Calculated properties

r²SCAN+SOC predicts that Nb on the Zr site (NbZr) in Ir5ZrP [P4/mmm, tetragonal] (1 in 4) has a density of states within about 0.4 eV of the Fermi level of 0.513 states/eV per atom.

DFT (r2SCAN) gives La2Pd2Pb [P4/mbm] a density of states within about 0.4 eV of the Fermi level of 0.554 states/eV per atom.

DFT (r2SCAN) gives a neutral missing Sr atom (VSr) in Al3SrSi [I4mm, tetragonal] (45-atom cell, from the pure elements) a defect formation energy of 2.26 eV.

TPSSh predicts that Ge on the Si site (GeSi) in Ba3SiO [Imma, orthorhombic] (1 in 6) has a calculated widest gap near the Fermi level of 0.328 eV and a calculated gap between filled and empty levels of 0.328 eV. In experiments on undoped Ba3SiO (orthorhombic inverse perovskite, Pnma), the band gap is 0.62 eV (ceramic, 300 K, diffuse reflectance).

r²SCAN+SOC gives a neutral Mg-on-In antisite (MgIn) in InAuPt2La3Mg2 [Amm2, orthorhombic] (36-atom cell, from the pure elements) (remark: doubtful: it includes the strain energy of another functional's geometry) a defect formation energy of 0.43 eV.

DFT-PBEsol gives Nb2MoCo [Fm-3m] a density of states within about 0.4 eV of the Fermi level of 0.836 states/eV per atom, a spin polarisation near the Fermi level of 18.03 % and a largest spin moment on one atom of 0.974 μB.

MS2 predicts that a (101)-oriented surface of indium monotelluride (InTe) [I4/mcm, tetragonal] (10.8 Å film) has a calculated band gap of 0.00 eV. When bulk InTe (tetragonal TlSe-type, I4/mcm) is measured, the band gap is 0.4 eV (77 K, scanning tunnelling spectroscopy).

DFT-PBEsol gives a neutral Mg vacancy (site 1 of 2) in Mg2Zn6S7Se [Cm] (32-atom cell) (remark: doubtful: the moment doesn't fit the electron count, so bands are partly filled on this k-mesh) a calculated widest gap near the Fermi level of 1.978 eV and a calculated gap between filled and empty levels of 0.000 eV.

DFT-PBEsol gives the CuRh5 (101) surface [P4/mmm, tetragonal] (7.8 Å film) a work function of 4.75 eV.

HSEsol+SOC predicts that the (10-10) surface of Mg6In2Ga [P-62m] (20.8 Å film) has a work function of 3.99 eV.

r²SCAN+rVV10 gives lutetium tantalate (LuTaO4) [C2/m, monoclinic] a mean electron mass of 1.04 electron masses.

vdW-DF3-opt2 gives the NiRh8 (001) surface [I4/mmm, tetragonal] (7.5 Å film) a density of states within about 0.2 eV of the Fermi level of 1.939 states/eV per atom.

DFT (LDA) predicts that Al2MoTi3 [P-3m1, trigonal] (remark: doubtful: it includes the strain energy of another functional's geometry) has an energy of formation of -0.37 eV per atom.

DFT (r2SCAN) predicts that the Mo4VSi3 (101) surface [I4/mcm, tetragonal] (6.4 Å film) has a work function of 4.29 eV.

hybrid DFT (HSE06) predicts that SnHgLa4AgMg [Pmmm, orthorhombic] has a density of states within about 0.4 eV of the Fermi level of 0.772 states/eV per atom, a shear modulus (Hill average) of 20.65 GPa, a Young's modulus (Hill average) of 53.87 GPa, a highest zone-centre vibration of the computed cell of 193.1 cm⁻¹, a Poisson's ratio (Hill average) of 0.305 and a longitudinal speed of sound in a polycrystal of 3.259 km/s.

DFT (r2SCAN) gives W on the Sc site (WSc) in In2Sc2Y2O [I4/mmm, tetragonal] (10% W) a lattice constant a of 4.409 Å, a lattice constant c of 16.00 Å, a mean distance from the doped site to its 2 nearest neighbours of 2.212 Å and a change in volume per atom of -1.118 %.